DFT results

| Crystal | Space group | System | Method | Remark | Result | measured |
|---|---|---|---|---|---|---|
| MoFeSi<sub>2</sub> | P2<sub>1</sub>, monoclinic | - | PBEsol | - | distance from iron to the closest atom in its first coordination shell 2.260 angstrom; maximum first-shell bond length around iron 2.906 angstrom | - |
| B2 TiPd | - | - | PBE | - | volume per atom 16.0 Å^3/atom | volume 16.08 Å³/atom (diffraction) |
| Mg6N2PSb | P4/mmm | -2.4% uniaxial strain along [110] | PBEsol | - | lattice constant a 4.201 angstrom; lattice parameter c 8.551 angstrom; density ρ 3.595 g/cm³; nearest-neighbor distance averaged over all atoms 2.270 angstrom; distance from antimony to the closest atom in its first coordination shell 2.930 angstrom; maximum first-shell bond length around antimony 3.067 angstrom | - |
| Fe4GeSi3 | R3 | - | WC | doubtful: the gap is so narrow that the bands may be crossed or inverted | calculated bandgap 0.12 eV | - |
| ZrMoN2 | P-6 | - | PET-OMat-S (machine-learned potential) | - | lowest optical-branch frequency at the BZ center (negative for an imaginary mode) 182.2 cm^-1 | - |
| HfZrCrN3 | P3m1 | +1.5% uniaxial strain along [1-100], other dimensions held | PET-OMat-S (machine-learned potential) | - | strain energy per atom 3.234 meV per atom; uniaxial tensile stress (negative in compression) 6.190 GPa | - |
| ordered GaTe<sub>0.25</sub>Se<sub>0.25</sub>S<sub>0.5</sub> | P3m1, trigonal | - | LDA | - | calculated direct gap E<sub>g</sub>,dir 0.196 eV | - |
| CoFe<sub>2</sub>Mn | Pmmm, orthorhombic | - | PBE | doubtful | average DOS within approximately ±0.2 eV of the Fermi level 1.067 states/eV per atom; mean carrier speed at the Fermi energy 2.879 10⁵ m/s; spin polarization around the Fermi energy -14.66 %; largest local spin magnetic moment μ<sub>spin</sub> 2.197 μB | - |
| AlBN<sub>2</sub> | P-4m2, tetragonal | -1% biaxial strain in the (100) plane | PBEsol+D3 | doubtful | hole effective mass m<sub>h</sub>* harmonically averaged over directions 0.740 m_e | - |
| NbAlLu<sub>4</sub>O<sub>10</sub> | Cc, monoclinic | +4.5% biaxial strain in the (001) plane, other dimensions held | PBE | - | nearest-neighbor distance averaged over all atoms 1.948 angstrom; distance from aluminum to the closest atom in its first coordination shell 1.802 angstrom; maximum first-shell bond length around aluminum 1.836 angstrom | - |
| Ru<sub>2</sub>SrPbO<sub>6</sub> | Amm2, orthorhombic | - | PBEsol | - | volume per atom 12.0 Å^3/atom | - |
| HgBi2O6 | P42/mnm | - | PBEsol | doubtful | average DOS within approximately ±0.4 eV of the Fermi level 0.258 states/eV per atom | - |
| NbZrHf<sub>2</sub>O<sub>8</sub> | Pmm2, orthorhombic | - | AM05 | doubtful: it includes the strain energy of another functional's geometry | formation energy from the elements -3.33 eV atom⁻¹ | - |
| NbMoN<sub>2</sub> | P-6m2, hexagonal | - | r2SCAN | - | average DOS within approximately ±0.2 eV of the Fermi level 0.480 states/eV per atom; mean carrier speed at the Fermi energy 3.846 10⁵ m/s | - |
| ordered Ni<sub>2</sub>Ti<sub>0.5</sub>Zr<sub>0.5</sub>Si<sub>2</sub> | Cmmm, orthorhombic | - | MACE-MPA-0 (machine-learned potential) | - | bulk elastic modulus 171 GPa | - |
| NbSe2 | P63/mmc | - | GFN1-xTB (tight binding) | - | volume per atom 17.5 Å^3/atom | volume 21.44 Å³/atom (diffraction) |